We ran DFT (LDA) on ordered Ga0.5Al1.5NP (space group P3m1) and found that its Hill-averaged shear modulus GH is 57.42 GPa, its E_Hill is 148.2 GPa, its C11 is 190.3 GPa, its C12 is 72.36 GPa, its C13 is 73.56 GPa and its C33 is 248.4 GPa. We ran DFT-r2SCAN on t-HfO2 and found that its Hill-averaged shear modulus GH is 69.20 GPa, its E_Hill is 186.7 GPa, its C11 is 407.7 GPa, its C12 is 252.8 GPa, its C13 is 68.88 GPa and its C33 is 328.4 GPa. When HfO2 (P21/c) is measured, the shear modulus is 109.2 GPa (powder, sonic resonance at room temperature). When HfO2 (phase not stated) is measured, the Young's modulus is 220 GPa. We ran PET-MAD-S 1.6 (machine-learned potential) on MgSiAs2 (space group Cm) and found that its Hill-averaged shear modulus GH is 28.94 GPa, its E_Hill is 74.31 GPa, its Poisson's ratio from the Hill-averaged bulk and shear moduli is 0.284, its isotropic aggregate VP is 5.193 km/s, its transverse sound velocity vt of the polycrystalline aggregate is 2.854 km/s and its Debye temperature from elastic constants is 330.1 K. We ran MACE-MPA-0 (machine-learned potential) on LiInMn2Sn2 (space group Imma) and found that its Hill-averaged shear modulus GH is 14.11 GPa, its E_Hill is 37.96 GPa, its maximum phonon frequency at Γ (simulation cell) is 314.1 cm-1, its Poisson's ratio from the Hill-averaged bulk and shear moduli is 0.345, its isotropic aggregate VP is 3.086 km/s and its transverse sound velocity vt of the polycrystalline aggregate is 1.500 km/s. We ran MACE-MPA-0 (machine-learned potential) on CdHg2BeS4 (space group Cm) and found that its Hill-averaged shear modulus GH is 19.90 GPa, its E_Hill is 53.17 GPa, its Poisson's ratio from the Hill-averaged bulk and shear moduli is 0.336, its isotropic aggregate VP is 3.704 km/s, its transverse sound velocity vt of the polycrystalline aggregate is 1.841 km/s and its Debye temperature from elastic constants is 216.3 K. When La3BiS3 (space group C2/m) is calculated with SevenNet-l3i5+D3(BJ) (machine-learned potential), the Hill-averaged shear modulus GH is 15.48 GPa, the E_Hill is 42.07 GPa, the Poisson's ratio from the Hill-averaged bulk and shear moduli is 0.359, the isotropic aggregate VP is 3.674 km/s, the transverse sound velocity vt of the polycrystalline aggregate is 1.725 km/s and the Debye temperature from elastic constants is 180.4 K. We ran PET-OMAD-S (machine-learned potential) on ordered AlAs0.25Sb0.75 (space group P3m1) and found that its Hill-averaged shear modulus GH is 29.17 GPa, its E_Hill is 74.20 GPa, its C11 is 95.28 GPa, its C12 is 38.82 GPa, its C13 is 26.66 GPa and its C33 is 113.5 GPa. When ordered Zn0.25Hg0.75S0.5Se0.5 (space group C2) is calculated with MACE-MPA-0 (machine-learned potential), the Hill-averaged shear modulus GH is 15.84 GPa, the E_Hill is 42.72 GPa, the maximum phonon frequency at Γ (simulation cell) is 252.1 cm-1, the excess enthalpy over a mechanical mixture of I-42d Hg2SSe and I-42d Zn2SSe is 9.694 meV/atom, the Poisson's ratio from the Hill-averaged bulk and shear moduli is 0.348 and the isotropic aggregate VP is 3.156 km/s.